Calculated properties

Crystal, Space group, Case, Functional, Remark, Result, experimental value
ordered InTe0.5Se0.25S0.25, Cm, biaxially strained by -2.25% in the (100) plane, PET-OMat-S (machine-learned potential), -, volume 30 Å³ per atom, -
Cs2Al2SO3, R-3m, "(0001) biaxial strain, ε∥ = +1.5%, ε⊥ = 0", DFT-PBE, -, mean electron effective mass 0.34 electron masses, -
ordered Mg0.25Zn0.75O, Pm, at 6 GPa, DFT-PBEsol, -, calculated band gap 1.3 eV, "Mg0.25Zn0.75O (alloy, P63mc): band gap 3.83 eV (film, optical absorption)"
FeI3O9, P63, +0.8% uniaxial strain along [0001], DFT-PBE, not the ground state, "uniaxial stress, positive in tension 0.167 GPa", -
LiFeF4, I41/amd, at 5 GPa, DFT-PBE, not the ground state, lattice constant a 6.260 Å; lattice constant c 6.626 Å; density 3.550 g/cm³; mean distance to the nearest neighbour 1.815 Å; shortest distance from F to its first shell of neighbours 1.797 Å; longest distance from F to its first shell of neighbours 1.902 Å, -
rock-salt titanium nitride, -, -, revPBE, -, volume 10 Å³ per atom, volume 9.49 Å³/atom (diffraction)
Ti3MoCN, Imm2, uniaxial strain ε = -3% along [010], DFT-PBE, -, "density of states within about 0.2 eV of the Fermi level 0.600 states/eV per atom; energy relative to the unstrained cell 11.76 meV/atom; uniaxial stress, positive in tension -9.448 GPa", -
InTiF4, P-43m, -, DFT-PBE, -, largest spin moment on one atom 0.898 μB, -